compound, symmetry, system, theory, result, expt.
PdAuIn2, P-3m1, "under biaxial strain of +3% in the (0001) plane, other dimensions fixed", PBEsol, frequency of the lowest Γ-point optical mode (negative values denote imaginary frequencies) 77.13 cm-1, -
Zn3Se2Te, P3m1, -, r2SCAN, effective mass of electrons 0.12 mₑ, -
HfNbAl4, F-43m, -, WC, cell volume per atom 16.3 Å3/atom, -
Sr4ZrPb3O12, P-1, under biaxial strain of +0.8% in the (010) plane, r2SCAN, static εr 25.3, -
CaMgSn, P4/nmm, -, PET-OMAD-S (machine-learned potential), cell volume per atom 26.7 Å3/atom, CaMgSn (Pnma): volume 26.68 Å³/atom (diffraction)
Ga5P3AsSb, R3m, -, r2SCAN0, cell volume per atom 22.1 Å3/atom, -
ZrVAl2, I4/mmm, -, PBEsol, cell volume per atom 16.4 Å3/atom, -
Si3GeC6, Cm, under biaxial strain of +1.5% in the (100) plane, rev-vdW-DF2, computed VBM–CBM gap 0.93 eV, -